Simulation summary

InGaS3 (#155) by DFT-PBE -> calculated smallest direct gap 0.682 eV [expt.: InGaS3 (P61): band gap 2.73 eV (imaging spectroscopic ellipsometry)]
ZrTiSi4 (#12), -0.5% (010) biaxial strain by PET-MAD-S 1.6 (machine-learned potential) -> volume 15.4 Å³ per atom